Computed values

tetragonal SnS2(001) (space group P42/nmc) by HSE06, with the vacuum from r2SCAN+rVV10 -> HSE06 ionisation potential (IP) 6.77 eV, HSE06 electron affinity of the most stable surface 4.68 eV; vs measured: SnS2 (2H polytype, hexagonal layered, P-3m1): ionisation energy 6.44 eV (single crystal, (001) face, 300 K, XPS valence band and secondary electron cut-off), electron affinity 4.16 eV (single crystal, (001) face, 300 K, IPES and XPS secondary electron cut-off)
tetragonal Al2BeTe4(100) (space group I-4) by HSE06, with the vacuum from r2SCAN+rVV10 -> HSE06 ionisation potential (IP) 6.14 eV, HSE06 electron affinity of the most stable surface 3.88 eV
monoclinic Al3AsSe3(010) (space group Cm) by HSE06, with the vacuum from r2SCAN+rVV10 -> HSE06 ionisation potential (IP) 5.75 eV, HSE06 electron affinity of the most stable surface 3.83 eV
PbVO3Cl (space group C2/m), (001) surface by HSE06, with the vacuum from r2SCAN+rVV10 -> HSE06 ionisation potential (IP) 7.57 eV, HSE06 electron affinity of the most stable surface 4.89 eV
Ba3Sc2O5Cl2 (space group I4/mmm), (001) surface by HSE06, with the vacuum from r2SCAN+rVV10 -> HSE06 ionisation potential (IP) 6.42 eV, HSE06 electron affinity of the most stable surface 1.23 eV
orthorhombic ZnBa2As2(100) (space group Ibam) by HSE06, with the vacuum from r2SCAN+rVV10 -> HSE06 ionisation potential (IP) 2.92 eV, electron affinity (EA) from the HSE06 hybrid functional 1.75 eV
tetragonal Ga5In3Hg4S16(110) (space group I-4) by HSE06, with the vacuum from r2SCAN+rVV10 -> HSE06 ionisation potential (IP) 7.45 eV, electron affinity (EA) from the HSE06 hybrid functional 5.01 eV
monoclinic Pb2TlO2Br(100) (space group P21/m) by HSE06, with the vacuum from r2SCAN+rVV10 -> HSE06 ionisation potential (IP) 4.84 eV, HSE06 electron affinity of the most stable surface 2.59 eV